DFT results

We ran DFT (PBEsol) on InMnTi2 (P4/mmm, tetragonal) and found that its formation energy is -0.28 eV per atom.
When PdTi5 (P4/mmm, tetragonal) is calculated with DFT (r2SCAN), the volume is 16.7 Å³ per atom.
We ran MEAM (force field) on L12 Cu3Pt (-3% uniaxial strain along [110]) and found that its energy relative to the unstrained cell is 5.809 meV/atom and its uniaxial stress, positive in tension is -5.208 GPa.
We ran WC on AlCo2Si (Fm-3m, cubic) (spins alternating (001) planes) and found that its density of states within about 0.4 eV of the Fermi level is 0.608 states/eV per atom and its largest spin moment on one atom is 0.000 μB.
When Co2PtAl4 (R-3m) is calculated with DFT (PBEsol), the computed band gap is 0.00 eV.
We ran hybrid DFT (HSE06) on Zr4CoSe8 (C2/m) and found that its computed band gap is 0.00 eV.
Measurements on unstrained WS2 (3R, R3m) find a smallest direct gap of 2.06 eV (77 K, A exciton transition energy, exciton binding not added). We ran HSE06+D3 on 3R-WS2 (R3m) (+0.5% uniaxial strain along [1-100]) and found that its computed smallest direct gap is 2.387 eV, its energy relative to the unstrained cell is 0.052 meV/atom and its uniaxial stress, positive in tension is 1.212 GPa.
When Cs2I6LiV (P-3m1, trigonal) (+3% uniaxial strain along [0001]) is calculated with DFT (r2SCAN), the volume is 41.2 Å³ per atom.
When C12H14Cl2N2O8 (P-1) at ambient pressure is measured, the volume is 10.17 Å³/atom (120 K, diffraction). When C12H14Cl2N2O8 (P-1, triclinic) (at 4.5 GPa) is calculated with HSE06+D3, the volume is 8.4 Å³ per atom.
When Co3NiSi4Zr2 (P-4m2, tetragonal) is calculated with DFT (PBEsol), the computed band gap is 0.00 eV.
When Al3F4InS4 (P3m1, trigonal) is calculated with HSE06+D3, the mean electron effective mass is 0.34 electron masses.
We ran DFT (r2SCAN) on Co2HfMoSi4 (Pmmm, orthorhombic) and found that its volume is 13.1 Å³ per atom.